r2SCAN run on K2Th2P3F [No. 166] finished: static relative permittivity = 19
r²SCAN+rVV10 run on NaAlI4 [No. 82] finished: static relative permittivity = 5
r2SCAN run on BiSbS3 [No. 11] finished: static relative permittivity = 51
HSE06 run on Ac2MgHfO6 [No. 14] finished: static relative permittivity = 34
PBEsol run on NdTaO4 [No. 14] finished: static relative permittivity = 38 [measured: NdTaO4 (M-type fergusonite, I2/a, C2/c): static permittivity = 18.7 (ceramic, 300 K, infrared reflectivity fit)]
r²SCAN+rVV10 run on Rb2ZrSnTe4 [No. 15] finished: static relative permittivity = 16
r2SCAN run on BaP2O5F2 [No. 5] finished: static relative permittivity = 8
r2SCAN run on ordered Rb0.5Na0.5MgF3 [No. 146] finished: static relative permittivity = 11
r²SCAN+rVV10 run on MgIn2Se4 [No. 166] finished: static relative permittivity = 10
r2SCAN run on Na5Li4Ta3S12 [No. 13] finished: static relative permittivity = 18
r2SCAN run on Sr2Re3O12Cl [No. 2] finished: static relative permittivity = 5
r2SCAN run on BaNdO(BO3) [No. 189] finished: static relative permittivity = 18